Calculated properties

Task: estimate the DFT (r2SCAN) result for NiKIO₆ (space group P312).
Answer: bulk over shear modulus 1.87, longitudinal sound speed 5.10 km/s, transverse sound speed 2.85 km/s, mean sound speed 3.17 km/s, Debye temperature 388 K and minimum lattice thermal conductivity 1.0 W/(m K)

Q: What does DFT (r2SCAN) give for HfMnCo2 (space group Fm-3m) (remark: metallic, and in good metals electrons carry most of the heat)?
A: The bulk over shear modulus is 2.03, the longitudinal sound speed is 5.11 km/s, the transverse sound speed is 2.79 km/s, the mean sound speed is 3.11 km/s, the Debye temperature is 386 K and the minimum lattice thermal conductivity is 1.0 W/(m K).

Task: estimate the r2SCAN+U result for NbFeF₆ (space group P1̄).
Answer: bulk over shear modulus 0.91, longitudinal sound speed 3.14 km/s, transverse sound speed 2.09 km/s, mean sound speed 2.29 km/s, Debye temperature 281 K and minimum lattice thermal conductivity 0.69 W/(m K)

Task: estimate the r2SCAN+U result for V₃ZrBa₄O₁₂ (space group C2).
Answer: bulk over shear modulus 2.03, longitudinal sound speed 5.84 km/s, transverse sound speed 3.18 km/s, mean sound speed 3.55 km/s, Debye temperature 441 K and minimum lattice thermal conductivity 1.2 W/(m K)

Task: estimate the DFT (r2SCAN) result for Al₂Ca₂SiO₇ (space group P2₁).
Answer: bulk over shear modulus 1.99, longitudinal sound speed 7.71 km/s, transverse sound speed 4.23 km/s, mean sound speed 4.72 km/s, Debye temperature 607 K and minimum lattice thermal conductivity 1.7 W/(m K)

Task: estimate the DFT (r2SCAN) result for Dy₂CuS₂O₁₄Te₂ (space group P1̄).
Answer: bulk over shear modulus 1.64, longitudinal sound speed 4.44 km/s, transverse sound speed 2.57 km/s, mean sound speed 2.86 km/s, Debye temperature 359 K and minimum lattice thermal conductivity 0.95 W/(m K)

Q: What does DFT (r2SCAN) give for Mg2Pt3Au3 (space group Pmmm) (remark: metallic, and in good metals electrons carry most of the heat)?
A: The bulk over shear modulus is 2.62, the longitudinal sound speed is 3.98 km/s, the transverse sound speed is 2.00 km/s, the mean sound speed is 2.25 km/s, the Debye temperature is 265 K and the minimum lattice thermal conductivity is 0.70 W/(m K).

Task: estimate the r2SCAN+rVV10 result for C₁₄H₁₄Cl₂N₄Zn (space group P2₁).
Answer: bulk over shear modulus 1.96, longitudinal sound speed 3.73 km/s, transverse sound speed 2.05 km/s, mean sound speed 2.29 km/s, Debye temperature 313 K and minimum lattice thermal conductivity 0.92 W/(m K)

Task: estimate the DFT (r2SCAN) result for Mo₅VB₄ (space group P4/m) (remark: metallic, and in good metals electrons carry most of the heat).
Answer: bulk over shear modulus 1.57, longitudinal sound speed 8.18 km/s, transverse sound speed 4.80 km/s, mean sound speed 5.32 km/s, Debye temperature 711 K and minimum lattice thermal conductivity 2.0 W/(m K)

Task: estimate the DFT (r2SCAN) result for ZnCo₄Ti₅ (space group P4/mmm) (remark: metallic, and in good metals electrons carry most of the heat).
Answer: bulk over shear modulus 1.92, longitudinal sound speed 6.25 km/s, transverse sound speed 3.47 km/s, mean sound speed 3.86 km/s, Debye temperature 480 K and minimum lattice thermal conductivity 1.3 W/(m K)

Q: What does DFT (r2SCAN) give for Mo₂WV₂ (space group C2/m) (remark: metallic, and in good metals electrons carry most of the heat)?
A: The bulk over shear modulus is 2.64, the longitudinal sound speed is 5.92 km/s, the transverse sound speed is 2.97 km/s, the mean sound speed is 3.33 km/s, the Debye temperature is 405 K and the minimum lattice thermal conductivity is 1.1 W/(m K).

Task: estimate the DFT (r2SCAN) result for Ca3Rh (space group Pnma) (remark: metallic, and in good metals electrons carry most of the heat).
Answer: bulk over shear modulus 1.90, longitudinal sound speed 4.18 km/s, transverse sound speed 2.32 km/s, mean sound speed 2.59 km/s, Debye temperature 249 K and minimum lattice thermal conductivity 0.51 W/(m K)

Task: estimate the r2SCAN+U result for MnCr2TeO8 (space group Cmmm).
Answer: bulk over shear modulus 1.84, longitudinal sound speed 8.25 km/s, transverse sound speed 4.63 km/s, mean sound speed 5.15 km/s, Debye temperature 708 K and minimum lattice thermal conductivity 2.1 W/(m K)

Task: estimate the r2SCAN+rVV10 result for Zn₂CaSb₂ (space group P3̄m1).
Answer: bulk over shear modulus 2.82, longitudinal sound speed 3.76 km/s, transverse sound speed 1.84 km/s, mean sound speed 2.07 km/s, Debye temperature 210 K and minimum lattice thermal conductivity 0.48 W/(m K)
Experimentally, it has a longitudinal speed of sound of 3.903 km/s (polycrystal), a transverse speed of sound of 2.09 km/s (on a polycrystal) and a Debye temperature of 234 K (trigonal CaAl2Si2 type, calorimetric, specific heat).

Task: estimate the DFT (r2SCAN) result for AlMo₅V₆ (space group Immm) (remark: metallic, and in good metals electrons carry most of the heat).
Answer: bulk over shear modulus 2.87, longitudinal sound speed 6.41 km/s, transverse sound speed 3.12 km/s, mean sound speed 3.51 km/s, Debye temperature 431 K and minimum lattice thermal conductivity 1.2 W/(m K)

Task: estimate the DFT (r2SCAN) result for ZnNi₆Sb (space group P6̄m2) (remark: metallic, and in good metals electrons carry most of the heat).
Answer: bulk over shear modulus 2.48, longitudinal sound speed 5.51 km/s, transverse sound speed 2.82 km/s, mean sound speed 3.16 km/s, Debye temperature 414 K and minimum lattice thermal conductivity 1.2 W/(m K)